DFT results

compound & symmetry & system & theory & result & measured \\
\hline
InYAl$_2$N$_4$ & I$\bar{4}$ & - & PBEsol & c$_{33}$ 165.5 GPa; c$_{44}$ 98.03 GPa; Poisson's ratio ν$_H$ in the Hill approximation 0.336; v$_L$ (polycrystal) 6.874 km/s; isotropic aggregate V$_S$ 3.419 km/s; Debye temperature (elastic) 483.6 K & - \\
α-ThSi2-type lanthanum disilicide & - & - & PBEsol & c$_{33}$ 138.8 GPa; c$_{44}$ 45.75 GPa; Poisson's ratio ν$_H$ in the Hill approximation 0.303; v$_L$ (polycrystal) 5.192 km/s; isotropic aggregate V$_S$ 2.761 km/s; Debye temperature (elastic) 332.8 K & Debye temperature = 425 K (ThSi2 type, polycrystal, resistivity, Bloch-Grüneisen fit, 1.2-300 K) \\
RbLaO2 & R-3m & - & PBEsol & c$_{33}$ 102.8 GPa; c$_{44}$ 23.81 GPa; Poisson's ratio ν$_H$ in the Hill approximation 0.282; v$_L$ (polycrystal) 4.680 km/s; isotropic aggregate V$_S$ 2.580 km/s; Debye temperature (elastic) 319.2 K & - \\
AlN (aluminum nitride) & - & at a pressure of 4 GPa & PBEsol & c$_{33}$ 368.7 GPa; c$_{44}$ 113.1 GPa; Poisson's ratio ν$_H$ in the Hill approximation 0.266; v$_L$ (polycrystal) 10.67 km/s; isotropic aggregate V$_S$ 6.025 km/s; Debye temperature (elastic) 918.4 K & AlN (P63mc) at ambient pressure: Poisson's ratio = 0.25 (ceramic, 298 K), longitudinal speed of sound = 11 km/s; AlN (hexagonal, P63mc) at ambient pressure: C44 = 118 GPa (single crystal, 298 K), Debye temperature = 950 K (from elastic constants, from polycrystalline elastic constants); AlN (wurtzite, P63mc) at ambient pressure: C33 = 395 GPa, transverse speed of sound = 6333 m/s \\
Co2HfSi2 & I4/mmm & - & PBEsol & c$_{33}$ 356.8 GPa; c$_{44}$ 120.6 GPa; Poisson's ratio ν$_H$ in the Hill approximation 0.266; v$_L$ (polycrystal) 6.310 km/s; isotropic aggregate V$_S$ 3.561 km/s; Debye temperature (elastic) 502.0 K & - \\
TiTaNbAl5 & P4/mmm & - & PBEsol & c$_{33}$ 231.6 GPa; c$_{44}$ 98.56 GPa; Poisson's ratio ν$_H$ in the Hill approximation 0.259 & - \\
YAg$_2$B$_2$C & I4/mmm & - & PBEsol & c$_{33}$ 268.0 GPa; c$_{44}$ 34.92 GPa; directionally averaged bare plasma frequency 4.958 eV; ħω_p,ab 5.084 eV; bare c-axis plasma frequency ω$_p$,c 4.695 eV; direction-averaged ρλ 14.57 10⁻¹⁶ Ω m² & - \\
GaBP$_2$ & P$\bar{4}$m2 & - & PBEsol & c$_{33}$ 228.1 GPa; c$_{44}$ 100.3 GPa; Poisson's ratio ν$_H$ in the Hill approximation 0.211; H$_V$ (empirical estimate) 12.65 GPa; v$_L$ (polycrystal) 7.736 km/s; isotropic aggregate V$_S$ 4.681 km/s & - \\
RhPtRuAl$_3$ & P4mm & - & PBEsol & c$_{33}$ 376.9 GPa; c$_{44}$ 110.2 GPa; directionally averaged bare plasma frequency 4.312 eV; ħω_p,ab 4.559 eV; bare c-axis plasma frequency ω$_p$,c 3.768 eV; direction-averaged ρλ 20.05 10⁻¹⁶ Ω m² & - \\
OsB$_2$ (osmium diboride) & P6$_3$/mmc & - & PBEsol & c$_{33}$ 920.8 GPa; c$_{44}$ 224.6 GPa; Poisson's ratio ν$_H$ in the Hill approximation 0.264; v$_L$ (polycrystal) 6.798 km/s; isotropic aggregate V$_S$ 3.852 km/s; Debye temperature (elastic) 613.4 K & OsB2 (orthorhombic OsB2 type, Pmmn): Debye temperature = 539 K (calorimetric, heat capacity) \\
Zr$_2$NbCN$_2$ & I4mm & - & PBEsol & c$_{33}$ 591.8 GPa; c$_{44}$ 134.9 GPa; directionally averaged bare plasma frequency 6.594 eV; ħω_p,ab 7.565 eV; bare c-axis plasma frequency ω$_p$,c 4.001 eV; direction-averaged ρλ 8.982 10⁻¹⁶ Ω m² & - \\
tetragonal PTO & P4mm & - & PBEsol & c$_{33}$ 45.14 GPa; c$_{44}$ 54.75 GPa; Poisson's ratio ν$_H$ in the Hill approximation 0.259; v$_L$ (polycrystal) 4.066 km/s; isotropic aggregate V$_S$ 2.319 km/s; Debye temperature (elastic) 329.0 K & C33 = 105 GPa (single crystal, Brillouin scattering), C44 = 65 GPa (perovskite, 300 K, Brillouin scattering), Poisson's ratio = 0.2 (perovskite, ceramic, approximate), Debye temperature = 337 K (polycrystal, calorimetric, specific heat) \\